DFT results

hexagonal VSiC2 (P6_3mc, no. 186) (-2.25% uniaxial strain along [1-100], other dimensions held) was studied in MACE-MPA-0 (machine-learned potential), where its E_strain equals 5.392 meV/atom and its uniaxial stress σ (positive in tension) equals -6.825 GPa. Experimentally, CdTiO3 (R-3) has a formation enthalpy of -1231 kJ/mol, or -2.551 eV/atom (298 K, Barin's thermochemical tables). ilmenite CdTiO3 (R-3) was studied in DFT (r2SCAN) (remark: doubtful: it includes the strain energy of another functional's geometry), where its ΔEf equals -2.57 eV atom⁻¹. Within GFN1-xTB (tight binding), monoclinic Al2GaP3 (Cc, no. 9) is found to have an average volume per atom of 21.8 Å³/atom. Within DFT (PBEsol), tetragonal Ba2ScNbO6 (P4/mmm, no. 123) is found to have a ρ of 6.112 g/cm3, a ⟨dNN⟩ of 2.162 Å, a lattice parameter along the a axis of 4.092 Å, a unit-cell parameter c of 8.251 Å and an average distance from the Sc site to its 6 nearest neighbors of 2.095 Å. monoclinic ordered Hf0.25Ti0.75O2 (C2/m, no. 12) (+1.6% uniaxial strain along [001], other dimensions held) was studied in HSE06+D3(BJ)-ATM, where its calculated lowest direct band-gap energy E_dir equals 3.439 eV. rhombohedral Fe2Co4InSi (R-3m, no. 166) was studied in DFT (PBEsol) (remark: doubtful), where its electronic DOS in a window of about ±0.2 eV centered on the Fermi energy equals 0.462 states/eV per atom and its spin polarisation near the Fermi level equals -16.21 %. CdI2-type nickel dioxide (-0.5% biaxial strain in the (0001) plane) was studied in PBE0, where its calculated bandgap equals 3.02 eV. Within optB86b-vdW, a sheet of CrBr3 is found to have an E_vac − E_VBM of 6.36 eV. tetragonal ZrW4N5 (I4/m, no. 87) was studied in DFT (PBE) (remark: doubtful), where its electronic DOS in a window of about ±0.2 eV centered on the Fermi energy equals 0.360 states/eV per atom. In experiments on SiC (R3m), the volume is 10.35 Å³/atom (diffraction). 4H-silicon carbide was studied in DFT (PBE), where its average volume per atom equals 10.5 Å³/atom. orthorhombic ordered Cd0.75Zn0.25Te0.5Se0.5 (Amm2, no. 38) was studied in HSE06@PBE, where its calculated lowest direct band-gap energy E_dir equals 1.176 eV. cubic tungsten triselenide (Pm-3m, no. 221) was studied in DFT (r2SCAN), where its average volume per atom equals 29.7 Å³/atom.